Simulation summary

Formula  Symmetry  Method  V/N [A^3/atom]  experiment
tetragonal Ba₂MgAu₄Sn₃  P-4m2  r²SCAN  26  -
monoclinic LaMn₄B₄  P2/c  r²SCAN  12  -
triclinic Zr₃Mn₂Ni₄  P-1  r²SCAN  15  -
tetragonal Nb₅P₄  I4/m  r²SCAN  18  -
Rb3NdBi2Se6  C2/m  r²SCAN+rVV10  32  -
trigonal RbSnVCl₆  P312  r²SCAN+U+rVV10  31  -
cubic Ca₆Bi₂NS  Fm-3m  r²SCAN+rVV10  26  -
rhombohedral ordered HgTe₀.₇₅S₀.₂₅  R3m  r²SCAN+rVV10  32  -
triclinic GaPO₂S₂  P1  r²SCAN  19  -
tetragonal Mo₂FePt  P4/mmm  r²SCAN  14  -
tetragonal CeInOSe₂  P4/nmm  r²SCAN  22  -
tetragonal Mn₂FeAl  P4mm  r²SCAN  13  -
cubic AuCr₄S₈  F-43m  r²SCAN  19  -
tetragonal Sr₂Rh₃AuSn₄  P-4m2  r²SCAN  23  -
TiRe  Pm-3m  r²SCAN  15  volume 14.95 Å³/atom (diffraction)
Y2MnPdC  P4/mmm  r²SCAN  19  -
orthorhombic Pd₁₄GaTe  Amm2  r²SCAN  15  -
monoclinic Na₂Mn₂Cl₇  C2/m  r²SCAN+U+rVV10  27  -
hexagonal YTiC₂  P6₃/mmc  r²SCAN  13  -
NaIrF6  R-3  r²SCAN  14  -
monoclinic Ba₃Cu₂PuO₉  C2/m  r²SCAN+U  14  -
orthorhombic Mg₂Rh₃In₃  Immm  r²SCAN  17  -
rhombohedral CoPdPt₂  R3m  r²SCAN  14  -
rhombohedral VFeCo₂  R-3m  r²SCAN  11  -